Simulation summary

Calculations on Co6PdPt3Ni6 in Fmm2 with DFT (r2SCAN) yield a crystal density of 12.07 g/cm^3, a mean NN distance of 2.535 angstrom, a unit cell dimension a of 7.113 angstrom, a b-axis length of 7.426 angstrom, a cell parameter along the c axis of 14.55 angstrom and a mean Pt–neighbor distance (12 nearest neighbors) of 2.572 angstrom.

Calculations on a neutral Ta-on-Co antisite defect in CoTa₄P in I422 (24-atom supercell) with PBEsol+DMFT yield a largest long-lived d-shell local moment in the paramagnetic state of 0.186 Bohr magnetons and a largest instantaneous d-shell magnetic moment of 1.453 Bohr magnetons.

With r2SCAN+rVV10, we obtain for a Mn-on-Ti substitution (site 1 of 2) in CrTi₄Zr₂N₇ in I4/mmm (12.5% Mn doping) (remark: not the ground state) a mean density of states in a window of roughly ±0.4 eV centred on E_F of 0.373 states/eV per atom, an electron spin polarization in an energy window around E_F of -1.23 %, a M_tot per cell of 8.666 Bohr magnetons and a largest local spin magnetic moment μ_spin of 3.751 Bohr magnetons.

Calculations on Zr substituting for Ca in CaNi3Si2 in P6/mmm (1 in 6) with DFT (PBEsol) yield a mean density of states in a window of roughly ±0.4 eV centred on E_F of 0.589 states/eV per atom.

In experiments on Ag (Fm-3m), the band gap is 0 eV (a metal, no gap). Calculations on hcp Ag in P63/mmc with DFT-LDA yield a theoretical band gap E_g of 0.00 eV.

With hybrid DFT (HSE06), we obtain for the (100) surface of Co₃Fe₅ in I4/mmm (film thickness 7.9 Å) a mean density of states in a window of roughly ±0.2 eV centred on E_F of 0.251 states/eV per atom, an electron spin polarization in an energy window around E_F of 0.64 % and a largest local spin magnetic moment μ_spin of 3.298 Bohr magnetons.

With r2SCAN+D3(BJ), we obtain for Cl substituting for Se in cinnabar-type HgSe in P3221 (1 in 12) a unit cell dimension a of 4.302 angstrom, a cell parameter along the c axis of 9.886 angstrom, a doped-site bond distance d_avg, averaged over the 2 nearest neighbours of 2.691 angstrom and a ΔV/V (per-atom volumes) of -0.560 %.

With hybrid DFT (HSE06), we obtain for an Al-on-Sn substitution in SnFrBr₃ in Pm-3m (25% Al doping) a theoretical ε(lowest unoccupied) − ε(highest occupied) of 0.000 eV.

With hybrid DFT (HSE06), we obtain for the (010) surface of ZnPtSr₂ in Amm2 (film thickness 8.9 Å) a WF of 2.91 eV.

Calculations on Sn substituting for Ga in Na3GaI4 in I4/mmm (1 in 4) with optB86b-vdW (remark: doubtful) yield a theoretical largest energy gap near the Fermi level of 1.722 eV.

With MS0, we obtain for Au₂Sr₂Sb in Immm a mean density of states in a window of roughly ±0.4 eV centred on E_F of 0.430 states/eV per atom.

Calculations on the (110) surface of Al₅Ni₄Ru in P4/mmm (film thickness 8.2 Å) with MACE-MPA-0 (machine-learned potential) yield a specific surface energy of 1.68 J/m2.

Calculations on a P-on-Se substitution (next to 4 Zn) in Zn₃HgSe₂Te₂ in P3m1 (substitution level 1/8) with r2SCAN+rVV10 yield a substitution energy of 1.28 eV.

Calculations on a Fe-on-Cr substitution in MoTi₂CrN₄ in P3m1 (substitution level 1/4) with PET-OMat-S (machine-learned potential) yield a substitution energy of 1.80 eV.

With DFT (r2SCAN), we obtain for Pd₂Sc₃ in R-3 a mean density of states in a window of roughly ±0.4 eV centred on E_F of 1.016 states/eV per atom.

Calculations on Na3Ba2CaSb2Bi in Amm2 with PET-OMAD-S+D3(BJ) (machine-learned potential) yield a G_Hill of 22.10 GPa, an isotropic Young's modulus in the Voigt–Reuss–Hill (VRH) scheme of 53.95 GPa, a Γ-point frequency of the computational cell's topmost phonon branch of 206.2 cm-1, an alloy formation enthalpy from the P-62m parent compounds Na₃Ba₃Sb₂Bi and Na₃Ca₃Sb₂Bi of 2.155 meV atom⁻¹, a Poisson's ratio from the Hill-averaged bulk and shear moduli of 0.221 and a longitudinal wave velocity of the polycrystalline aggregate of 3.490 km s⁻¹.

With r2SCAN+rVV10, we obtain for Ti₅Ge₃ in P6₃/mcm a mean density of states in a window of roughly ±0.4 eV centred on E_F of 0.663 states/eV per atom.

With hybrid DFT (HSE06), we obtain for a neutral Au-on-Cu antisite defect (next to 1 Au, 1 In and 6 Sn) in Sn₆InCu₃Au₂ in R-3 (24-atom supercell, referenced to the pure elements) (remark: doubtful: it includes the strain energy of another functional's geometry) an E_form of -0.15 eV.

Calculations on a Se-on-S substitution (site 4 of 6) in TlSbP₂S₆ in P2₁ (substitution level 1/24) with DFT (r2SCAN) yield a substitution energy of 0.29 eV.

Calculations on a thin (101)-oriented layer of Au₅Co (~11 Å thick ({331} of the parent cubic lattice), outermost Au replaced by Ag) with DFT (PBEsol) yield a mean NN distance of 2.654 angstrom, a thickness excluding van der Waals radii of 10.11 angstrom and a nearest-neighbor distance between a substituted site and the rest of the film of 2.688 angstrom.

With DFT (PBEsol), we obtain for the (110) surface of Ca2In2Bi3 in C2/m (8.7 Å film) a specific surface energy of 0.48 J/m2.

With PET-MAD-S 1.6 (machine-learned potential), we obtain for Sc4PtCu2Al in R-3m a G_Hill of 43.14 GPa, an isotropic Young's modulus in the Voigt–Reuss–Hill (VRH) scheme of 111.4 GPa, a C11 of 150.7 GPa, a C12 of 67.24 GPa, a C13 of 49.61 GPa and a C33 of 166.6 GPa.

Calculations on the (101) surface of Zr₂Ge in I4/mcm (film thickness 4.2 Å) with DFT (r2SCAN) yield a mean density of states in a window of roughly ±0.2 eV centred on E_F of 1.007 states/eV per atom.

With PBEsol+DMFT, we obtain for Co8N in Fm-3m a largest long-lived d-shell local moment in the paramagnetic state of 1.179 Bohr magnetons, a largest instantaneous d-shell magnetic moment of 1.741 Bohr magnetons and a quasiparticle mass enhancement factor m*/m_b of 2.372.

Calculations on BaCaCdAs2 in Cmc21 with MACE-MPA-0 (machine-learned potential) yield an atomic volume of 29.0 Å^3/atom.

Calculations on Br substituting for Te in Cs2TeI4 in I4/mmm (1 in 4) with optB88-vdW (remark: doubtful: it includes the strain energy of another functional's geometry) yield a substitution energy of 0.56 eV.

Calculations on the (110) surface of HfPd2In in P4/mmm (7.1 Å film) with r2SCAN+SOC yield a mean density of states in a window of roughly ±0.2 eV centred on E_F of 0.601 states/eV per atom.

With DFT (r2SCAN), we obtain for the neutral Fe vacancy (6-fold site) in Fe₉Ti₂Y in R-3m (36-atom supercell) (remark: doubtful) a mean density of states in a window of roughly ±0.4 eV centred on E_F of 0.581 states/eV per atom, an electron spin polarization in an energy window around E_F of -36.50 %, a M_tot per cell of 51.33 Bohr magnetons and a largest local spin magnetic moment μ_spin of 2.751 Bohr magnetons.

With r2SCAN+D3(BJ)-ATM, we obtain for Bi substituting for Te in SbTeBr in C2/m (1 in 12) (remark: doubtful: the moment doesn't fit the electron count, so bands are partly filled on this k-mesh) a M_tot per cell of 0.611 Bohr magnetons and a largest local spin magnetic moment μ_spin of 0.106 Bohr magnetons.

Calculations on In3GaN2As2 in Cm with DFT (r2SCAN) yield a shortest nearest-neighbor distance of 1.988 angstrom.

Calculations on SnPd₇P₂ in Fmmm with PET-OMat-S (machine-learned potential) yield a lowest zone-centre optic mode frequency (negative when imaginary) of 59.35 cm-1.

Experimentally, bulk Mg2Ge (antifluorite, Fm-3m) has a band gap of 0.54 eV (298 K). With HISS, we obtain for the (110) surface of cubic dimagnesium germanide (film thickness 6.7 Å) a theoretical band gap E_g of 0.33 eV.